First-principles data

ScPdGa (P-62m); WC (remark: doubtful: it includes the strain energy of another functional's geometry); enthalpy of formation: -0.89 eV per atom
In6Se5S (P3m1), P on the S site (P_S), 1 in every 4 substituted; r2SCAN+D3(BJ); substitutional energy: 1.99 eV
CaCu2Al2 (P4/nmm), neutral N interstitial (N_i), supercell of 30 atoms; PBEsol; electronic density of states near the Fermi level (within about 0.4 eV): 0.436 states/eV per atom
cobalt ditelluride(100) slab (C2/m), 9.6 Å thick; r2SCAN+rVV10; electronic density of states near the Fermi level (within about 0.2 eV): 0.591 states/eV per atom
HfZr5In6 (Immm); PBEsol; bulk modulus: 105 GPa
GaAl2P2As (Cm), neutral P vacancy (next to 2 Al and 2 Ga), 36-atom cell; r2SCAN+rVV10 (remark: doubtful); M_tot per cell: 0.333 μB; largest local magnetic moment (spin contribution): 0.045 μB
TiCo2Al2 (R3m); PBEsol; electronic density of states near the Fermi level (within about 0.4 eV): 1.000 states/eV per atom; spin polarisation of the electronic states near the Fermi level: -14.67 %; largest local magnetic moment (spin contribution): 0.710 μB
GaTe (R-3m), sheet, 2 layers; HSE06+D3; calculated minimum direct band gap: 1.899 eV [observed: GaTe (P63/mmc): smallest direct gap = 1.45 eV (film, optical transmission)]
MnCo2(001) slab (Cmcm), 7.8 Å thick; PBEsol (remark: doubtful); electronic density of states near the Fermi level (within about 0.2 eV): 1.412 states/eV per atom; spin polarisation of the electronic states near the Fermi level: 17.91 %; largest local magnetic moment (spin contribution): 2.380 μB
TiCoP(010) slab (Pnma), 3.5 Å thick; HSE06; electronic density of states near the Fermi level (within about 0.2 eV): 0.615 states/eV per atom
Cd2SeTe (I-42d), Bi on the Te site (Bi_Te), 1 in every 8 substituted; HSE06; calculated gap between the highest occupied and lowest unoccupied levels: 0.000 eV; largest local magnetic moment (spin contribution): 0.314 μB
Sr4PdAu7Sn2Ge6 (I-42m); HSE06; calculated band-gap energy: 0.00 eV